Computed values

With rVV10, we obtain for hexagonal Sc5Ge3 (P63/mcm, No. 193) an enthalpy of formation of -0.79 eV/atom. Measurements on Pb3O4 (P42/mbc) find a formation enthalpy of -176 kcal/mol (298 K). Calculations on Pb3O4 (P42/mbc) with DFT-PBE yield an enthalpy of formation of -1.01 eV/atom. As measured, ZrNi (Cmcm) has a formation enthalpy of -97.1 kJ/mol (powder, calorimetry). With RPBE, we obtain for B33 ZrNi (Cmcm, No. 63) an enthalpy of formation of -0.47 eV/atom. Experiment gives GeS (Pnma) a formation enthalpy of -69 kJ/mol (298 K). With r2SCAN0, we obtain for orthorhombic GeS an enthalpy of formation of -0.23 eV/atom.